Calculated properties

## AuCN [P6mm]
r2SCAN+D3(BJ) results
remark: without LO-TO splitting
highest optical phonon frequency at Γ: 2280 cm⁻¹
experimental value: highest zone-centre phonon = 2236 cm⁻¹ (powder, infrared spectroscopy)

## CaAuAs [P-6m2], +4.5% uniaxial strain along [1-100], other dimensions held
PET-MAD-S 1.6 (machine-learned potential) results
remark: without LO-TO splitting
highest optical phonon frequency at Γ: 141 cm⁻¹

## YAu2Al [Fm-3m], on the lattice of YAu2In
LDA results
remark: without LO-TO splitting
highest optical phonon frequency at Γ: 176 cm⁻¹

## YSeI [Pmmn], -1% biaxial strain in the (001) plane
optB88-vdW results
remark: without LO-TO splitting
highest optical phonon frequency at Γ: 208 cm⁻¹

## Sc₃Se₂S [Immm]
HSE06 results
remark: without LO-TO splitting
highest optical phonon frequency at Γ: 384 cm⁻¹

## InAlP₂ [P4̄m2], -1.5% biaxial strain in the (100) plane
r2SCAN results
remark: without LO-TO splitting
highest optical phonon frequency at Γ: 437 cm⁻¹

## Sn₂Se [Cmcm], at 2 GPa
r2SCAN+rVV10 results
remark: without LO-TO splitting
highest optical phonon frequency at Γ: 226 cm⁻¹

## Ba₄BiAs₃O₁₀ [P1], on the lattice of Ba4BiSb3O10
PBEsol results
remark: without LO-TO splitting
highest optical phonon frequency at Γ: 695 cm⁻¹

## V2AlC [R-3m]
PET-OMat-S (machine-learned potential) results
remark: without LO-TO splitting
highest optical phonon frequency at Γ: 695 cm⁻¹

## Ca₂AlBiO₆ [R3]
PBEsol results
remark: without LO-TO splitting
highest optical phonon frequency at Γ: 602 cm⁻¹

## Y2LuAlO [P4/mmm]
r2SCAN results
remark: without LO-TO splitting
highest optical phonon frequency at Γ: 419 cm⁻¹

## ZnTaF₆ [P312]
r2SCAN results
remark: doubtful: a missing or small moment may come from starting with too little spin, or none; without LO-TO splitting
highest optical phonon frequency at Γ: 599 cm⁻¹

## AgTaPt2 [Pmm2]
PET-OMAD-S (machine-learned potential) results
remark: without LO-TO splitting
highest optical phonon frequency at Γ: 189 cm⁻¹

## Ag₃Ga [Pm3̄m]
vdW-DF3-opt1 results
remark: without LO-TO splitting
highest optical phonon frequency at Γ: 168 cm⁻¹

## RbMgCsF₄ [I4mm]
r2SCAN+D3(BJ) results
remark: without LO-TO splitting
highest optical phonon frequency at Γ: 452 cm⁻¹

## YHf₂N₃ [P3̄m1]
r2SCAN results
remark: without LO-TO splitting
highest optical phonon frequency at Γ: 528 cm⁻¹

## Sr₂LaTaO₆ [R3̄]
SevenNet-0 (machine-learned potential) results
remark: without LO-TO splitting
highest optical phonon frequency at Γ: 736 cm⁻¹

## AgCuCdSnSeS₃ [P1], -3% biaxial strain in the (010) plane
r2SCAN results
remark: without LO-TO splitting
highest optical phonon frequency at Γ: 327 cm⁻¹

## argutite (GeO₂), +4.5% shear strain between [001] and [110]
PBEsol results
remark: without LO-TO splitting
highest optical phonon frequency at Γ: 819 cm⁻¹
experimental value: unstrained GeO2 (rutile-type, P42/mnm): highest zone-centre phonon = 873 cm⁻¹ (300 K, micro-Raman spectroscopy)

## CaF2-type NiSi₂
HSE06 results
remark: without LO-TO splitting
highest optical phonon frequency at Γ: 335 cm⁻¹

## K₂Li₂PtO₄ [C2/m], +1% uniaxial strain along [001], other dimensions held
MACE-MPA-0 (machine-learned potential) results
remark: without LO-TO splitting
highest optical phonon frequency at Γ: 640 cm⁻¹

## Zr₃TiS₈ [R3̄m]
r2SCAN+D3(BJ) results
remark: without LO-TO splitting
highest optical phonon frequency at Γ: 340 cm⁻¹

## Cd₂TiSe₂S₂ [Fmm2], on the lattice of Cd2SnSe2S2
PBEsol results
remark: without LO-TO splitting
highest optical phonon frequency at Γ: 411 cm⁻¹

## Na2AuBr [Fm-3m]
r2SCAN results
remark: without LO-TO splitting
highest optical phonon frequency at Γ: 139 cm⁻¹